Calculated properties

Measurements on undoped BiTaO4 (P-1) find a band gap of 3.06 eV (powder, UV-vis diffuse reflectance). According to HSE06, the point defect Ga_Bi (site 1 of 2) in triclinic bismuth tantalate [P-1] (1 of 4 replaced) has a calculated largest Eg near the Fermi energy of 4.312 eV and a calculated E_LUMO − E_HOMO of 4.312 eV.
At the HSE06 level, a (110)-oriented film of FePd2Zn (thickness ≈ 8 Å, In substituted for the outermost Zn) shows a largest single-site spin moment (m_max) of 3.483 μB.
At the HSE06 level, the monoclinic Cu2CdGeSeTe3 (010) surface [Cm] (d_slab = 8.5 Å) shows an E_vac − E_VBM of 5.58 eV.
According to r2SCAN, monoclinic SrAlP2O8 [C2/m] has an a of 7.995 Å, a cell length b of 5.094 Å, a lattice parameter c of 7.282 Å, a ρ of 3.415 g/cm³, a mean nearest-neighbour distance of 1.640 Å and a mean bond length at the Al site for 6-fold coordination of 1.874 Å.
At the PBEsol level, the tetragonal IrInO4 (110) surface [I41md] (d_slab = 4.6 Å) shows a surface energy γ of 1.21 J/m2.
According to r2SCAN, the neutral point defect V_O in trigonal SrRuCoO6 [P312] (27 atoms/cell) has an average nearest-neighbor outward relaxation at the defect site of 0.224 Å and a max. displacement of host atoms of 0.281 Å.
At the r2SCAN level, MoWIr2Rh6Ni6 [I-42m] shows a magnetic moment per atom of 0.44 Bohr magnetons per atom.
Experimentally, ScCuS2 (P3m1) has a volume of 18.40 Å³/atom (diffraction). According to vdW-DF2, ScCuS2 [P3m1] has a cell volume per atom of 19.9 Å³ per atom.
According to r2SCAN, the rhombohedral NbMo6 (10-11) surface [R-3m] (d_slab = 7.6 Å) has a surface energy γ of 3.30 J/m2.
According to PBEsol, the neutral point defect Si_C in monoclinic Sn2Si5C [Pm] (32-atom supercell, elemental reference states) has a formation energy of -2.59 eV.
At the PET-OMat-S (machine-learned potential) level, tetragonal Ti6IrCo [I4/mmm] shows an incompressibility of 137 GPa.
According to HISS, the monoclinic FeIr2Ni8 (110) surface [C2/m] (d_slab = 6.8 Å) (remark: doubtful: the run may have ended in a false, metastable or unconverged electronic or spin state) has a magnetic moment per atom of 1.18 Bohr magnetons per atom.